DFT results

hexagonal diamond Si by PBEsol => computed Eg (direct) 0.971 eV; vs observed: Si (phase not stated): smallest direct gap 3.4 eV (4.2 K, at Γ point)
wurtzite CdTe in P63mc by HSE06@PBE => computed Eg (direct) 1.498 eV; vs observed: CdTe (P63mc): band gap 1.47 eV (film, UV-Vis absorption)
LiBGeO4 in No. 82, under 1.5 GPa pressure by PBEsol => computed Eg (direct) 5.021 eV
Au2S in Pn-3m by PBEsol+D3 => computed Eg (direct) 1.952 eV
NaNbO2 in No. 194 by PBE0@PBE => computed Eg (direct) 3.201 eV
zincblende BP by PBE+D3(BJ) => computed Eg (direct) 3.433 eV; vs observed: BP (F-43m): smallest direct gap 4.25 eV (film, photo- and electroreflectance)
NaZnAs in No. 129, ε_biax = -1.5% in the (001) plane by HSE06@PBE => computed Eg (direct) 1.224 eV
rock-salt PbSe in Fm-3m, at 4 GPa by B3PW91 => computed Eg (direct) 0.883 eV; vs observed: PbSe (rocksalt, Fm-3m) at ambient pressure: smallest direct gap 0.29 eV (300 K)
cubic ZnSe by PBE => computed Eg (direct) 1.145 eV; vs observed: band gap 2.69 eV (bulk, UV-Vis absorption)
2H-SiC, ε_biax = -2.25% in the (10-10) plane by GW (G₀W₀@PBE) => computed Eg (direct) 4.894 eV; vs observed: unstrained SiC (cubic, F-43m): smallest direct gap 6.0 eV (300 K)
zincblende GaP, (111) plane strained biaxially by -3%, remaining dimensions unchanged by HSE06 => computed Eg (direct) 3.226 eV; vs observed: unstrained GaP (F-43m): smallest direct gap 2.9 eV
brucite MgH2O2 in No. 164 by GW (G₀W₀@PBE) => computed Eg (direct) 7.615 eV
MgO in Fm-3m, +1.6% uniaxial strain along [001] by LAK => computed Eg (direct) 5.824 eV; vs observed: unstrained MgO (Fm-3m): band gap 8.0 eV (probably optical gap)
NaYS2 in No. 166 by GW (G₀W₀@PBE) => computed Eg (direct) 4.552 eV
TiSiC2 in No. 115 by LDA => computed Eg (direct) 0.242 eV
Li2CN2 in I4/mmm, +1.5% biaxial strain in the (001) plane by HSE06 => computed Eg (direct) 4.876 eV